{"formula": "thallium hexachlorostannate", "sg": "I4/mmm", "xc": "PBEsol", "average volume per atom [Å3/atom]": 27, "measured": "Tl2SnCl6 (Fm-3m): volume = 27.53 Å³/atom (diffraction)"}
{"formula": "Cu3InO2", "sg": "R-3m", "case": "(0001) face, 6.5 Å thick film", "xc": "r2SCAN", "computed minimum direct band gap [eV]": 1.044}
{"formula": "HfZrCl8", "sg": "P2", "xc": "PBE+D3(BJ)", "ρ [g/cm^3]": 3.370, "nearest-neighbor distance averaged over all atoms [Å]": 2.388, "a-axis lattice constant [Å]": 6.191, "b lattice parameter [Å]": 7.373, "cell parameter along the c axis [Å]": 6.304, "interaxial angle β in the conventional cell [°]": 108.7}
{"formula": "Ge3Si", "sg": "Imm2", "case": "(010) surface, 6.5 Å film, hydrogen-capped", "xc": "r2SCAN+D3(BJ)", "computed minimum direct band gap [eV]": 1.190}
{"formula": "PtZrSe4", "sg": "P-3m1", "case": "Sb(Pt) defect, substitution level 1/4", "xc": "PBE+D3(BJ)", "remark": "doubtful", "electronic density of states near the Fermi level (within about 0.4 eV) [states/eV per atom]": 0.226}
{"formula": "Au2P3", "sg": "C2/m", "case": "Cd(Au) defect (2-fold site), substitution level 1/12", "xc": "PBE", "ΔE_sub [eV]": 0.5}
{"formula": "AlGaNP", "sg": "P3m1", "xc": "PBEsol", "average volume per atom [Å3/atom]": 15}
{"formula": "Cr3Ge2", "sg": "P-6m2", "case": "Si(Ge) defect (3-fold site), substitution level 1/12", "xc": "PBEsol", "electronic density of states near the Fermi level (within about 0.4 eV) [states/eV per atom]": 0.783}